First-principles data

formula; symmetry; case; theory; result; experiment
olivine-type Cd2GeO4; Pnma; -; DFT-HSE06; volume 13.8 Å³ per atom; volume 13.54 Å³/atom (diffraction)
O20Sn7Ti3; Cmmm; -; DFT-HSE06; "theoretical least direct gap 3.32 eV; energy above competing phases 28 meV/atom"; -
Ta5W3(113) surface; P4/mmm; -; r2SCAN+rVV10; surface energy 3.59 J/m²; -
AsCdP; Pna2_1; -; DFT-HSE06; theoretical band gap 1.85 eV; -
AlBr4Sb2Se2(10-1) surface; P-1; -; the study of adsorption in HSE06 (starting from r2SCAN+rVV10's structures); adsorption energy of CO by HSE06 -0.13 eV; -
Bi4O4Se3; Amm2; point defect P_{Se}; the study of a defect (r2SCAN, against HSE06's band edges); defect's formation energy in mid-gap, under the growth that favours it 6.30 eV; -
Al2GaSb3; Cc; -; DFT-r2SCAN; volume 29.3 Å³ per atom; -
In5P3Te3; P222_1; -; r2SCAN+rVV10; volume 30.0 Å³ per atom; -